Simulation summary

1. Ca4FeO5 (space group R-3m, #166): r2SCAN+U calculated least direct gap 2.99 eV
2. cubic CsLiMoO4: r2SCANh calculated least direct gap 6.00 eV, density 3.36 g/cm³, energy above competing phases 6 meV/atom; vs observed: optical gap 4.2 eV (single crystal, optical absorption edge)
3. CsPtSn (space group P-43m, #215): HSE06 calculated least direct gap 0.70 eV
4. I3OsPr3 (space group P2_1/m, #11): HSE06 (remark: 4f levels left out) calculated least direct gap 0.45 eV
5. AlNaO6Si2 (space group P1, #1), spin-unpolarized: r2SCAN calculated least direct gap 5.47 eV
6. ClCrS (space group Pmma, #51): r2SCAN+rVV10 calculated least direct gap 0.77 eV
7. Br2I2Si5Te8 (space group P1, #1): r2SCAN+D4 calculated least direct gap 1.18 eV
8. BaFeO3 (space group R-3m, #166): r2SCAN+U calculated least direct gap 0.67 eV
9. TlBiF4 (space group P3121): PBE calculated least direct gap 4.06 eV
10. CdF6Pb2 (space group P-62m, #189): HSE06 calculated least direct gap 4.27 eV, density 8.28 g/cm³, energy above competing phases 57 meV/atom
11. Cu3S3TeV (space group R3m, #160): HSE06 calculated least direct gap 2.02 eV
12. Ag3PSe4 (space group I-4): HSE06 calculated least direct gap 1.77 eV